Calculated properties

## YAg3PdO4 [No. 2]
r2SCAN results
density ρ: 7.23 g/cm3
energy relative to competing phases: 140 meV/atom
E_coh: 4.33 eV per atom

## epsilon-FeSi-type NiSi
r2SCAN results
shear modulus G: 46 GPa
Young's modulus: 128 GPa
lab value: NiSi (Pnma): Young's modulus = 132 GPa (average in polycrystalline thin film)

## Ba2AgAu6 [No. 10]
r2SCAN results
density ρ: 11.53 g/cm3
energy relative to competing phases: 31 meV/atom
E_coh: 3.60 eV per atom
density of states at the Fermi level: 0.33 per eV per atom

## FeCoRuSi [No. 216]
r²SCAN+rVV10 results
net magnetic moment μ: 1.25 Bohr magnetons per atom
lab value: saturation moment per atom = 1.2 μB (5 K, isothermal magnetisation)

## SrCa2MnAsF5 [No. 186]
r²SCAN+U results
density ρ: 3.85 g/cm3
energy relative to competing phases: 82 meV/atom

## Al2Si2O7 [No. 2]
HSE06 results
theoretical E_g: 7.70 eV

## NiSi2O5 [No. 15]
r²SCAN+U results
enthalpy of formation: -2.59 eV per atom

## Zn2Sb2S5 [No. 3]
r²SCAN+rVV10 results
V/N: 24.9 Å³ per atom

## Zr2IrSn [P-1], no spin
r2SCAN results
V/N: 21.0 Å³ per atom

## YPdAs [No. 62]
r2SCAN results
enthalpy of formation: -1.31 eV per atom

## HgBeTe2 [Pna21]
r²SCAN+rVV10 results
enthalpy of formation: -0.30 eV per atom

## BaLaMoReO6 [C2/m]
HSE06 results
V/N: 13.1 Å³ per atom

## Be4Ni3Al5O16 [C2/m], (10-1) surface
r2SCAN results
E_surf: 1.63 J/m^2

## LiMnVO4 [No. 62]
r²SCAN+U+rVV10 results
net magnetic moment μ: 0.00 Bohr magnetons per atom

## Mn3Ni24AlGe4 [No. 221]
r2SCAN results
V/N: 11.1 Å³ per atom

## HfMn3Rh3Pd [R-3m]
r2SCAN results
density ρ: 10.44 g/cm3
E_coh: 5.19 eV per atom
density of states at the Fermi level: 0.209 per eV per atom

## SrFe4Si2P2 [No. 139]
r2SCAN results
V/N: 14.0 Å³ per atom

## Pb5Ti6GeO18 [No. 99]
r²SCAN+rVV10 results
enthalpy of formation: -2.56 eV per atom

## CaCrO3 [No. 62]
r2SCAN results
shear modulus G: 108.9 GPa
Young's modulus: 275 GPa

## BaO [I4/m]
a learned potential, on a structure that the potential relaxed and DFT didn't results
V_MLIP (MLIP-relaxed geometry, not DFT-relaxed): 31.13 Å³ per atom
energy of formation ΔE_f from a machine-learned interatomic potential at the geometry optimized with that potential rather than DFT: -2.657 eV per atom
ΔE_MLIP vs. competing phases (MLIP-relaxed, not DFT-relaxed): 216 meV/atom
lab value: BaO (Fm-3m): formation enthalpy = -553.5 kJ/mol, or -2.868 eV/atom

## MnCo3Ge [No. 160]
r2SCAN results
density ρ: 8.58 g/cm3
energy relative to competing phases: 89 meV/atom
E_coh: 4.39 eV per atom
density of states at the Fermi level: 0.37 per eV per atom

## ScNb3Fe8 [No. 160]
r2SCAN results
net magnetic moment μ: 1.35 Bohr magnetons per atom

## Nb6BiSb [No. 200]
r²SCAN, quasi-harmonic to first order results
mean linear thermal expansion coefficient at 300 K from r2SCAN: 7.4 10⁻⁶/K
mean α_L (r²SCAN, 300–1000 K): 7.7 10⁻⁶/K
r2SCAN Grüneisen parameter γ at 300 K: 1.80
(∂P/∂T)_V at 300 K (r2SCAN): 3.80 MPa/K

## ZrV2S5 [P-1]
r²SCAN+rVV10 results
enthalpy of formation: -1.43 eV per atom